First-principles data

[DFT-PBE] trigonal MgZn2S2Te (P3m1): volume per atom = 24.2 Å3/atom
[WC] fcc ScH2: volume per atom = 8.8 Å3/atom; vs measured: volume 9.12 Å³/atom (diffraction)
[PW91] cubic Au (Fm-3m), -2% equibiaxial strain in (001): volume per atom = 17.9 Å3/atom; vs measured: unstrained Au (Fm-3m): volume 16.88 Å³/atom (293 K, diffraction)
[CHGNet 0.3.0+D3(BJ) (machine-learned potential)] trigonal BaAlGeH (P3m1), +2% equibiaxial strain in (0001): volume per atom = 21.0 Å3/atom; vs measured: unstrained BaAlGeH (P3m1): volume 21.32 Å³/atom (300 K, diffraction)
[Stillinger-Weber (force field)] rhombohedral ordered Hg0.5Zn0.5Te (R3m): volume per atom = 30.9 Å3/atom
[DFT-r2SCAN] cubic LiMgPdCd (F-43m): volume per atom = 16.9 Å3/atom
[DFT-PBEsol] RuAl6 (R-3): volume per atom = 14.9 Å3/atom
[DFT-PBEsol] antifluorite Li2Se: volume per atom = 17.5 Å3/atom; vs measured: volume 18.05 Å³/atom (diffraction)